DFT results

Task: estimate the r2SCAN, harmonic result for Li2RhGa (F-43m).
Answer: min. optical phonon freq. at Γ (DFT-r2SCAN, neg. if imag.) 179 cm⁻¹, highest zone-centre mode frequency from r²SCAN, neglecting LO–TO splitting 435 cm⁻¹, lowest cell-doubling phonon frequency (r2SCAN, negative if imaginary) 79 cm⁻¹, largest-magnitude imaginary frequency in the r2SCAN phonon spectrum (shown as negative, 0 if none) 0 cm⁻¹, highest frequency in the r²SCAN phonon dispersion 461 cm⁻¹ and centre of gravity of the r²SCAN vibrational density of states 255 cm⁻¹

Task: estimate the r2SCAN, harmonic result for tetragonal Zr$_{2}$YN$_{3}$ (No. 139).
Answer: min. optical phonon freq. at Γ (DFT-r2SCAN, neg. if imag.) 177 cm⁻¹, highest zone-centre mode frequency from r²SCAN, neglecting LO–TO splitting 506 cm⁻¹, lowest cell-doubling phonon frequency (r2SCAN, negative if imaginary) 104 cm⁻¹, largest-magnitude imaginary frequency in the r2SCAN phonon spectrum (shown as negative, 0 if none) 0 cm⁻¹, highest frequency in the r²SCAN phonon dispersion 592 cm⁻¹ and centre of gravity of the r²SCAN vibrational density of states 318 cm⁻¹

Task: estimate the r2SCAN, harmonic result for rhombohedral InY$_{3}$O$_{6}$ (No. 148).
Answer: min. optical phonon freq. at Γ (DFT-r2SCAN, neg. if imag.) 98 cm⁻¹, highest zone-centre mode frequency from r²SCAN, neglecting LO–TO splitting 614 cm⁻¹, lowest cell-doubling phonon frequency (r2SCAN, negative if imaginary) 71 cm⁻¹, largest-magnitude imaginary frequency in the r2SCAN phonon spectrum (shown as negative, 0 if none) 0 cm⁻¹, highest frequency in the r²SCAN phonon dispersion 635 cm⁻¹ and centre of gravity of the r²SCAN vibrational density of states 319 cm⁻¹

Q: What does r2SCAN, harmonic give for B2 FeCo (Pm-3m)?
A: The min. optical phonon freq. at Γ (DFT-r2SCAN, neg. if imag.) is 279 cm⁻¹, the highest zone-centre mode frequency from r²SCAN, neglecting LO–TO splitting is 279 cm⁻¹, the lowest cell-doubling phonon frequency (r2SCAN, negative if imaginary) is 187 cm⁻¹, the largest-magnitude imaginary frequency in the r2SCAN phonon spectrum (shown as negative, 0 if none) is 0 cm⁻¹, the highest frequency in the r²SCAN phonon dispersion is 315 cm⁻¹ and the centre of gravity of the r²SCAN vibrational density of states is 234 cm⁻¹.

Task: estimate the r2SCAN, harmonic result for tetragonal RuY$_{2}$ (No. 140).
Answer: min. optical phonon freq. at Γ (DFT-r2SCAN, neg. if imag.) 77 cm⁻¹, highest zone-centre mode frequency from r²SCAN, neglecting LO–TO splitting 188 cm⁻¹, lowest cell-doubling phonon frequency (r2SCAN, negative if imaginary) 35 cm⁻¹, largest-magnitude imaginary frequency in the r2SCAN phonon spectrum (shown as negative, 0 if none) 0 cm⁻¹, highest frequency in the r²SCAN phonon dispersion 192 cm⁻¹ and centre of gravity of the r²SCAN vibrational density of states 115 cm⁻¹

Q: What does r2SCAN, harmonic give for rhombohedral GaCo$_{4}$Ge$_{3}$ (No. 146)?
A: The min. optical phonon freq. at Γ (DFT-r2SCAN, neg. if imag.) is 134 cm⁻¹, the highest zone-centre mode frequency from r²SCAN, neglecting LO–TO splitting is 299 cm⁻¹, the lowest cell-doubling phonon frequency (r2SCAN, negative if imaginary) is 102 cm⁻¹, the largest-magnitude imaginary frequency in the r2SCAN phonon spectrum (shown as negative, 0 if none) is 0 cm⁻¹, the highest frequency in the r²SCAN phonon dispersion is 310 cm⁻¹ and the centre of gravity of the r²SCAN vibrational density of states is 198 cm⁻¹.

Task: estimate the r2SCAN, harmonic result for monoclinic TiZn$_{2}$ON$_{2}$ (No. 4).
Answer: min. optical phonon freq. at Γ (DFT-r2SCAN, neg. if imag.) 112 cm⁻¹, highest zone-centre mode frequency from r²SCAN, neglecting LO–TO splitting 767 cm⁻¹, lowest cell-doubling phonon frequency (r2SCAN, negative if imaginary) 85 cm⁻¹, largest-magnitude imaginary frequency in the r2SCAN phonon spectrum (shown as negative, 0 if none) 0 cm⁻¹, highest frequency in the r²SCAN phonon dispersion 821 cm⁻¹ and centre of gravity of the r²SCAN vibrational density of states 365 cm⁻¹

Task: estimate the r2SCAN, harmonic result for Ti2CN (R-3m).
Answer: min. optical phonon freq. at Γ (DFT-r2SCAN, neg. if imag.) 222 cm⁻¹, highest zone-centre mode frequency from r²SCAN, neglecting LO–TO splitting 715 cm⁻¹, lowest cell-doubling phonon frequency (r2SCAN, negative if imaginary) 156 cm⁻¹, largest-magnitude imaginary frequency in the r2SCAN phonon spectrum (shown as negative, 0 if none) 0 cm⁻¹, highest frequency in the r²SCAN phonon dispersion 717 cm⁻¹ and centre of gravity of the r²SCAN vibrational density of states 423 cm⁻¹

Q: What does r2SCAN+rVV10, harmonic give for tetragonal In$_{2}$GeTe (No. 122)?
A: The min. optical phonon freq. at Γ (DFT-r2SCAN, neg. if imag.) is 39 cm⁻¹, the highest zone-centre mode frequency from r²SCAN, neglecting LO–TO splitting is 247 cm⁻¹, the lowest cell-doubling phonon frequency (r2SCAN, negative if imaginary) is 31 cm⁻¹, the largest-magnitude imaginary frequency in the r2SCAN phonon spectrum (shown as negative, 0 if none) is 0 cm⁻¹, the highest frequency in the r²SCAN phonon dispersion is 247 cm⁻¹ and the centre of gravity of the r²SCAN vibrational density of states is 123 cm⁻¹.

Task: estimate the r2SCAN, harmonic result for tetragonal BeZnO$_{2}$ (No. 122).
Answer: min. optical phonon freq. at Γ (DFT-r2SCAN, neg. if imag.) 174 cm⁻¹, highest zone-centre mode frequency from r²SCAN, neglecting LO–TO splitting 722 cm⁻¹, lowest cell-doubling phonon frequency (r2SCAN, negative if imaginary) 114 cm⁻¹, largest-magnitude imaginary frequency in the r2SCAN phonon spectrum (shown as negative, 0 if none) 0 cm⁻¹, highest frequency in the r²SCAN phonon dispersion 903 cm⁻¹ and centre of gravity of the r²SCAN vibrational density of states 464 cm⁻¹

Task: estimate the r2SCAN+rVV10, harmonic result for rocksalt NaH.
Answer: min. optical phonon freq. at Γ (DFT-r2SCAN, neg. if imag.) 554 cm⁻¹, highest zone-centre mode frequency from r²SCAN, neglecting LO–TO splitting 554 cm⁻¹, lowest cell-doubling phonon frequency (r2SCAN, negative if imaginary) 131 cm⁻¹, largest-magnitude imaginary frequency in the r2SCAN phonon spectrum (shown as negative, 0 if none) 0 cm⁻¹, highest frequency in the r²SCAN phonon dispersion 942 cm⁻¹ and centre of gravity of the r²SCAN vibrational density of states 453 cm⁻¹
As measured, it has a highest zone-centre phonon of 500.3 cm⁻¹ (powder, zone-centre TO phonon).

Q: What does r2SCAN+rVV10, harmonic give for orthorhombic Sn$_{3}$RbAs$_{3}$ (No. 62)?
A: The min. optical phonon freq. at Γ (DFT-r2SCAN, neg. if imag.) is 21 cm⁻¹, the highest zone-centre mode frequency from r²SCAN, neglecting LO–TO splitting is 238 cm⁻¹, the lowest cell-doubling phonon frequency (r2SCAN, negative if imaginary) is 13 cm⁻¹, the largest-magnitude imaginary frequency in the r2SCAN phonon spectrum (shown as negative, 0 if none) is 0 cm⁻¹, the highest frequency in the r²SCAN phonon dispersion is 238 cm⁻¹ and the centre of gravity of the r²SCAN vibrational density of states is 126 cm⁻¹.

Task: estimate the r2SCAN, harmonic result for cubic Ta$_{4}$Sr$_{3}$O$_{12}$ (No. 204).
Answer: min. optical phonon freq. at Γ (DFT-r2SCAN, neg. if imag.) 52 cm⁻¹, highest zone-centre mode frequency from r²SCAN, neglecting LO–TO splitting 800 cm⁻¹, lowest cell-doubling phonon frequency (r2SCAN, negative if imaginary) 57 cm⁻¹, largest-magnitude imaginary frequency in the r2SCAN phonon spectrum (shown as negative, 0 if none) 0 cm⁻¹, highest frequency in the r²SCAN phonon dispersion 865 cm⁻¹ and centre of gravity of the r²SCAN vibrational density of states 323 cm⁻¹

Q: What does r2SCAN, harmonic give for Nb2BS (P63/mmc)?
A: The min. optical phonon freq. at Γ (DFT-r2SCAN, neg. if imag.) is 105 cm⁻¹, the highest zone-centre mode frequency from r²SCAN, neglecting LO–TO splitting is 664 cm⁻¹, the lowest cell-doubling phonon frequency (r2SCAN, negative if imaginary) is 66 cm⁻¹, the largest-magnitude imaginary frequency in the r2SCAN phonon spectrum (shown as negative, 0 if none) is 0 cm⁻¹, the highest frequency in the r²SCAN phonon dispersion is 664 cm⁻¹ and the centre of gravity of the r²SCAN vibrational density of states is 320 cm⁻¹.

Task: estimate the r2SCAN, harmonic result for Cs2HfS3 (Cmcm).
Answer: min. optical phonon freq. at Γ (DFT-r2SCAN, neg. if imag.) 37 cm⁻¹, highest zone-centre mode frequency from r²SCAN, neglecting LO–TO splitting 393 cm⁻¹, lowest cell-doubling phonon frequency (r2SCAN, negative if imaginary) 24 cm⁻¹, largest-magnitude imaginary frequency in the r2SCAN phonon spectrum (shown as negative, 0 if none) 0 cm⁻¹, highest frequency in the r²SCAN phonon dispersion 405 cm⁻¹ and centre of gravity of the r²SCAN vibrational density of states 146 cm⁻¹

Task: estimate the r2SCAN, harmonic result for D019 PtCo$_{3}$.
Answer: min. optical phonon freq. at Γ (DFT-r2SCAN, neg. if imag.) 93 cm⁻¹, highest zone-centre mode frequency from r²SCAN, neglecting LO–TO splitting 264 cm⁻¹, lowest cell-doubling phonon frequency (r2SCAN, negative if imaginary) 67 cm⁻¹, largest-magnitude imaginary frequency in the r2SCAN phonon spectrum (shown as negative, 0 if none) 0 cm⁻¹, highest frequency in the r²SCAN phonon dispersion 278 cm⁻¹ and centre of gravity of the r²SCAN vibrational density of states 190 cm⁻¹